DFT results

[r²SCAN] Al4N3P in P-43m, cubic: Vickers hardness (empirical estimate) = 14.55 GPa, longitudinal speed of sound in a polycrystal = 9.880 km/s, transverse speed of sound in a polycrystal = 5.686 km/s, elastic Debye temperature = 807.8 K
[PBE] B2AsSb in P-4m2, tetragonal, -2% biaxial strain in the (001) plane: lowest optical phonon at the zone centre (negative if imaginary) = 155.0 cm⁻¹
[PET-OMat-S (machine-learned potential)] LuNiFeO4 in R3m: shear modulus (Hill average) = 53.96 GPa, Young's modulus (Hill average) = 144.6 GPa, elastic constant C11 = 224.0 GPa, elastic constant C12 = 138.4 GPa, elastic constant C13 = 107.8 GPa, elastic constant C33 = 207.4 GPa
[PBEsol] tin hafnium zirconium oxide (Sn3HfZr2O9) in Cmmm, orthorhombic (remark: doubtful): mean electron mass = 0.34 m_e
[PBE] gallium aluminum phosphide (GaAlP2) in P-4m2, tetragonal (remark: without LO-TO splitting): top optical phonon = 423 cm-1
[PBE] intermetallic MnIrIn2 in Fm-3m, cubic, at 3 GPa: net moment = 0.99 μB/atom
[PBE+U] europium tin arsenide (Eu5Sn2As6) in Pbam, orthorhombic: largest spin moment on one atom = 6.730 μB
[PBE] zirconium hafnium oxide (ZrHfO4) in P-4m2, tetragonal, +1% biaxial strain in the (001) plane: volume = 11.6 Å³/atom
[PBE+U] cadmium calcium fluoride (CdCaF4) in Cmmm, orthorhombic (remark: doubtful): hole mass (harmonic mean over directions) = 2.574 m_e
[MS2] hafnium zirconium silicide (HfZr3Si4) in Pm, monoclinic, +3.6% shear strain between [100] and [010]: calculated band gap = 0.00 eV
[PBE] intermetallic TaRuCo2 in P4/mmm, tetragonal: density of states within about 0.2 eV of the Fermi level = 1.080 states/eV per atom, mean Fermi velocity = 3.114 10⁵ m/s, shear modulus (Hill average) = 127.5 GPa, Young's modulus (Hill average) = 328.1 GPa, elastic constant C11 = 366.1 GPa, elastic constant C12 = 232.2 GPa
[PBEsol] neodymium manganese oxide (Nd2MnO4) in Fmmm, orthorhombic: largest spin moment on one atom = 3.069 μB
[PET-OMat-S (machine-learned potential)] intermetallic Co2Cu3Al2 in R3m, rhombohedral, +1% biaxial strain in the (0001) plane: volume = 12.6 Å³/atom
[PET-OMat-S (machine-learned potential)] Ge8Si7C in Cm, monoclinic: volume = 20.4 Å³/atom
[PBE] GaAlAsSb in P3m1, trigonal, +1% uniaxial strain along [1-100]: lattice constant a = 4.257 Å, lattice constant c = 20.70 Å, density = 4.531 g/cm³, mean distance to the nearest neighbour = 2.558 Å, shortest distance from Al to its first shell of neighbours = 2.491 Å, longest distance from Al to its first shell of neighbours = 2.691 Å
[PBEsol] Ga2AlPAs2 in Cm, monoclinic: lattice constant a = 13.12 Å, lattice constant b = 3.956 Å, lattice constant c = 5.592 Å, density = 4.394 g/cm³, mean distance to the nearest neighbour = 2.392 Å, β of the conventional cell = 115.2 °
[MACE-MPA-0 (machine-learned potential)] Cu2GeSiO6 in R3, rhombohedral (remark: without LO-TO splitting): top optical phonon = 661 cm-1
[GFN1-xTB (tight binding)] Sn3Ge4Si3 in Cm, monoclinic: lowest optical phonon at the zone centre (negative if imaginary) = 26.57 cm⁻¹
[revPBE] scandium aluminate in R32, rhombohedral: calculated smallest direct gap = 4.684 eV
[r²SCAN] mercury scandium fluoride (HgScF4) in R-3m, rhombohedral: volume = 14.1 Å³/atom
[PBE] anatase-type zirconia: volume = 14.6 Å³/atom; vs experiment: ZrO2 (P21/c): volume 11.72 Å³/atom (diffraction)
[PBEsol] TaCo2 in Fd-3m: net moment = 0.21 μB/atom
[PBEsol] ScInO3 in Cm: volume = 12.6 Å³/atom
[EAM (force field)] intermetallic Ag3Cu3Al2 in R-3m, rhombohedral (remark: without LO-TO splitting): top optical phonon = 241 cm-1